When Mg2SnSiN4 (#121) ([100] axis strained uniaxially by -3%) is calculated with r2SCAN (remark: without LO-TO splitting), the top optical phonon is 789 cm-1.
When Li2ZnGeS2Se2 (#5) is calculated with MS-PBEl, the energy of formation is -0.83 eV/atom.
When MgCd2Se3 (#36) (-2% equibiaxial strain in (001)) is calculated with r2SCAN, the theoretical smallest direct gap is 1.788 eV.
When RaSrSTe (#160) is calculated with r2SCAN, the theoretical band gap is 2.12 eV.
When LaNbAl4 (F-43m) is calculated with r2SCAN (remark: without LO-TO splitting), the top optical phonon is 420 cm-1.
We ran PBEsol on ordered ScTe0.5Se1.5 (#1) and found that its lowest optical phonon at the zone centre (negative if imaginary) is 48.78 cm⁻¹.
We ran HSE06 on MgZrIrGa (#216) and found that its theoretical band gap is 1.45 eV.
When ScAgZnAl (F-43m) (+3% biaxial strain in the (001) plane, other dimensions held) is calculated with PBEsol (remark: doubtful: the average over energy may be far from the value at the Fermi level itself, and can even change the other way), the density of states within about 0.2 eV of the Fermi level is 0.324 states/eV per atom.
We ran PBEsol on AlVO4 (F-43m) (at 6 GPa) and found that its volume is 20.0 Å³/atom.
When Ti (titanium) (#191) ([1-100] axis strained uniaxially by +1.2%) is calculated with SG4, the lowest optical phonon at the zone centre (negative if imaginary) is 141.1 cm⁻¹.
We ran PBEsol+DMFT on CrB-type titanium monoboride and found that its theoretical band gap is 0.00 eV. When TiB (Pnma) is measured, the band gap is 0 eV (a metal, no gap).
When Hg5Cu (#123) is calculated with r2SCAN+D4+SOC, the volume is 21.3 Å³/atom.
When HgCd3O4 (Pmmm) is calculated with r2SCAN, the highest zone-centre vibration of the computed cell is 430.7 cm⁻¹.
When CuAu2In (#123) is calculated with vdW-DF-C09, the lowest optical phonon at the zone centre (negative if imaginary) is 63.48 cm⁻¹.
When Sn2F3I (#63) is calculated with HSE06 (remark: doubtful: it includes the strain energy of another functional's geometry), the energy of formation is -1.87 eV/atom.
We ran SevenNet-0 (machine-learned potential) on GaSnO2 (R-3m) and found that its energy of formation is -1.39 eV/atom.
We ran SG4 on ZnBeSe2 (#122) and found that its volume is 19.3 Å³/atom.
We ran PET-OMAD-S (machine-learned potential) on Ag2Se (silver selenide) (#62) and found that its volume is 19.4 Å³/atom. In the lab, Ag2Se (P212121) shows a volume of 19.86 Å³/atom (290 K, diffraction).
We ran r2SCAN on Co4Ir2Ni3 (#12) and found that its density is 12.57 g/cm³, its mean distance to the nearest neighbour is 2.519 Å, its lattice constant a is 4.405 Å, its lattice constant b is 7.639 Å, its lattice constant c is 6.252 Å and its β of the conventional cell is 90.52 °.
When Pb4SnTe5 (R-3m) (-3% biaxial strain in the (0001) plane, other dimensions held) is calculated with r2SCAN (remark: without LO-TO splitting), the top optical phonon is 139 cm-1.
We ran PBEsol on Cd3WN4 (#121) and found that its energy of formation is -0.01 eV/atom.
We ran HSE06 on half-Heusler HfIrAs and found that its mean electron mass is 0.07 m_e.
When KNa2Au3BiSb (#160) is calculated with PET-OMat-S+D3(BJ) (machine-learned potential), the elastic constant C44 is 17.66 GPa, the Poisson's ratio (Hill average) is 0.325, the longitudinal speed of sound in a polycrystal is 2.435 km/s, the transverse speed of sound in a polycrystal is 1.241 km/s and the elastic Debye temperature is 140.5 K.
When In4Al3As2Sb5 (R3m) (+2% uniaxial strain along [0001]) is calculated with HISS, the theoretical band gap is 0.39 eV.
When BaIrGe2 (#166) is calculated with HSE12s, the volume is 22.9 Å³/atom.
When Ba3In2As2P2 (C2) is calculated with r2SCAN+D4, the volume is 31.2 Å³/atom.
When In2Ga3AsP4 (R3m) is calculated with PBEsol (remark: doubtful: the gap is so narrow that the bands may be inverted), the hole mass (harmonic mean over directions) is 0.134 m_e.
When CsKNa2Se2 (P4mm) is calculated with PBEsol, the static permittivity is 10.0.
We ran HSE06 on Pb3Sn2S3Se2 (#160) and found that its theoretical smallest direct gap is 0.343 eV.
When In6NP4As (R3) (+2% biaxial strain in the (0001) plane) is calculated with r2SCAN, the lattice constant a is 7.208 Å, the lattice constant c is 19.82 Å, the density is 5.036 g/cm³, the mean distance to the nearest neighbour is 2.422 Å, the shortest distance from P to its first shell of neighbours is 2.535 Å and the longest distance from P to its first shell of neighbours is 2.607 Å.
When WAlO4 (#65) is calculated with vdW-DF2, the theoretical band gap is 0.00 eV.
When Ti2NbMoSi4 (#25) is calculated with PBEsol, the volume is 14.9 Å³/atom.